Computed values

BeZn₂S₂Se (space group P3m1), +3% biaxial strain in the (0001) plane
functional: HSE06@PBE
calculated bandgap: 3.07 eV

BaCu2Se2 (space group I4/mmm), on the lattice of BaCu2S2
functional: PBE0
calculated bandgap: 1.57 eV
experimental value: BaCu2Se2 (Pnma): optical gap 1.8 eV (roughly, at room temperature, by optical transmission and diffuse reflectance, on a polycrystal)

lithium metaarsenate (space group R3̄c)
functional: HSE06@PBE
calculated bandgap: 4.26 eV

Ruddlesden-Popper Ba2SnO4 (space group I4/mmm)
functional: GLLB-SC
calculated bandgap: 5.21 eV

antifluorite beryllium carbide, +1.6% biaxial strain in the (001) plane, other dimensions held
functional: GW (G0W0 from PBE)
calculated bandgap: 1.72 eV

L12 YIn₃, -1.5% biaxial strain in the (001) plane
functional: WC
calculated bandgap: 0.00 eV
experimental value: unstrained YIn3 (Pm-3m): band gap 0 eV (a metal, no gap)

C (space group Fd-3m), at 5 GPa
functional: HSE06@PBE
calculated bandgap: 5.31 eV
experimental value: C (diamond, Fd-3m) at ambient pressure: band gap 5.45 eV

face-centered cubic palladium, -2% biaxial strain in the (001) plane
functional: r²SCAN
calculated bandgap: 0.00 eV
experimental value: unstrained Pd (Fm-3m): band gap 0 eV (a metal, no gap)

MgHgS₂ (space group P4̄m2)
functional: GW (G0W0 from PBE)
calculated bandgap: 1.96 eV

fluorite cadmium fluoride
functional: PBE+D3(BJ)
calculated bandgap: 2.93 eV
experimental value: band gap 7.8 eV (an indirect gap, at an unstated temperature)

rock-salt SrSe (space group Fm-3m), at 8 GPa
functional: PBEsol0
calculated bandgap: 3.56 eV
experimental value: SrSe (Fm-3m) at ambient pressure: band gap 3.81 eV (single crystal, optical spectra)

LiF (space group Fm-3m)
functional: PBE+D3
calculated bandgap: 9.02 eV
experimental value: band gap 13.6 eV (NaCl structure)

wurtzite silicon carbide, started as wurtzite
functional: PBE+D3(BJ)
calculated bandgap: 2.34 eV
experimental value: band gap 3.33 eV (2H, indirect)

zirconium dioxide (space group P4₂/nmc), at 2.5 GPa
functional: HSEsol
calculated bandgap: 5.68 eV
experimental value: ZrO2 (tetragonal, P42/nmc) at ambient pressure: band gap 5.8 eV

hexagonal titanium diboride, -1.5% biaxial strain in the (0001) plane
functional: RPBE
calculated bandgap: 0.00 eV
experimental value: unstrained TiB2 (P6/mmm): band gap 0 eV (a metal, no gap)

zinc blende aluminum arsenide, +0.8% biaxial strain in the (111) plane
functional: GW (G0W0 from PBE)
calculated bandgap: 1.96 eV
experimental value: unstrained AlAs (F-43m): band gap 2.16 eV (approximate)